Computed values

PBEsol predicts that 2H-cuprous aluminate has a mean atomic volume of 9.9 Å³ per atom. Experiment gives it a volume of 9.99 Å³/atom (diffraction).

LDA gives FeIr7 in Fm-3m (at 15 GPa) (remark: not the ground state) a mean density of states in a window of roughly ±0.2 eV centred on EF of 1.076 states/eV per atom, a largest single-site spin moment (m_max) of 0.000 μB and a degree of spin polarisation around EF of 18.64 %.

PET-OMAD-S (machine-learned potential) gives MgZnTe2 in I-42d (+0.5% biaxial strain in the (110) plane) an E(ε) − E(0) of 0.358 meV per atom and an average in-plane stress (σxx + σyy)/2 (tensile > 0) of 0.358 GPa.

MS-PBEl gives Au3In in Pmm2 (on the lattice of Au3Ag) a mean density of states in a window of roughly ±0.2 eV centred on EF of 0.317 states/eV per atom and a mean carrier speed at the Fermi energy of 9.402 10⁵ m/s.

r2SCAN predicts that Hf2TeSe in Pc has an enthalpy of formation of -0.96 eV atom⁻¹.

HSE06 predicts that Ag2HgSnSe3S in Cm has a mean atomic volume of 27.4 Å³ per atom.

r2SCAN gives pyrite-type GeN2 in Pa-3 an εs of 14.7.

HSE06 predicts that TiPtHg in P4/nmm (+2.4% shear strain between [100] and [001]) has a lowest optical phonon frequency at Γ (imaginary shown as negative) of 43.37 1/cm.